Task: estimate the HSE06+BSE result for TeSO₄ (Ima2).
Answer: lowest direct exciton binding energy 0.671 eV, photon energy of the first optically allowed exciton resonance 4.031 eV and BSE refractive index at 589 nm 2.216

Task: estimate the HSE06+BSE result for KClF₆ (R3̄) (+2.25% uniaxial strain along [11-20]).
Answer: lowest direct exciton binding energy 2.803 eV and photon energy of the first optically allowed exciton resonance 2.499 eV

Q: What does HSE06+BSE give for Al₂O₃ (Pnma)?
A: The lowest direct exciton binding energy is 0.805 eV, the photon energy of the first optically allowed exciton resonance is 4.692 eV and the BSE refractive index at 589 nm is 1.708.
In experiments on Al2O3 (R-3c), the exciton binding is 0.13 eV (from a model of the critical points, by vacuum ultraviolet spectroscopy). In experiments on Al2O3 (sapphire, R-3c), the refractive index is 1.77 (visible).

Task: estimate the G0W0+BSE result for beta-HfNBr.
Answer: lowest direct exciton binding energy 0.459 eV and BSE refractive index at 589 nm 2.423

Q: What does HSE06+BSE give for ordered Al₂Hf₀.₅Ti₀.₅O₅ (Amm2)?
A: The lowest direct exciton binding energy is 1.300 eV, the photon energy of the first optically allowed exciton resonance is 4.273 eV and the BSE refractive index at 589 nm is 1.966.

Q: What does HSE06+BSE give for NiMgO₂ (Pmmm) (-4.5% uniaxial strain along [001], other dimensions held)?
A: The lowest direct exciton binding energy is 3.423 eV.

Task: estimate the HSE06+BSE result for Si₃CO₈ (C2).
Answer: lowest direct exciton binding energy 1.547 eV, photon energy of the first optically allowed exciton resonance 6.635 eV and BSE refractive index at 589 nm 1.575

Task: estimate the HSE06+BSE result for MgSiO₃ (Pmma).
Answer: lowest direct exciton binding energy 0.811 eV, photon energy of the first optically allowed exciton resonance 5.814 eV and BSE refractive index at 589 nm 1.709
In the lab, MgSiO3 (clinoenstatite, P21/c) shows a refractive index of 1.654 (at 589 nm).

Q: What does HSE06+BSE give for V₂YLaO₈ (I4̄m2) (remark: doubtful)?
A: The lowest direct exciton binding energy is 1.115 eV, the photon energy of the first optically allowed exciton resonance is 3.892 eV and the BSE refractive index at 589 nm is 2.120.

Task: estimate the HSE06+BSE result for ordered Mg₁.₅Zn₀.₅SiO₄ (P3̄m1).
Answer: lowest direct exciton binding energy 0.805 eV and BSE refractive index at 589 nm 1.712

Q: What does HSE06+BSE give for paratellurite (TeO₂) (-1% biaxial strain in the (110) plane)?
A: The lowest direct exciton binding energy is 0.363 eV and the BSE refractive index at 589 nm is 2.542.
In the lab, unstrained TeO2 (P41212) shows a refractive index of 2.35.

Q: What does HSE06+BSE give for delafossite AlCuO₂ (R3̄m)?
A: The lowest direct exciton binding energy is 0.580 eV, the photon energy of the first optically allowed exciton resonance is 3.606 eV and the BSE refractive index at 589 nm is 2.464.

Q: What does G0W0+BSE give for Rb₄HCl₂Br (P2/m)?
A: The lowest direct exciton binding energy is 1.419 eV, the photon energy of the first optically allowed exciton resonance is 5.133 eV and the BSE refractive index at 589 nm is 1.625.

Task: estimate the HSE06+BSE result for MoHgO₄ (C2/c) (+1.6% uniaxial strain along [100]).
Answer: lowest direct exciton binding energy 0.572 eV and BSE refractive index at 589 nm 2.412

Q: What does G0W0+BSE give for MgS₂ (Pa3̄) (-2% biaxial strain in the (001) plane)?
A: The lowest direct exciton binding energy is 0.525 eV and the BSE refractive index at 589 nm is 2.344.

Task: estimate the HSE06+BSE result for PbNa₂Se₂O₈ (R3̄m).
Answer: lowest direct exciton binding energy 1.466 eV, photon energy of the first optically allowed exciton resonance 4.097 eV and BSE refractive index at 589 nm 1.969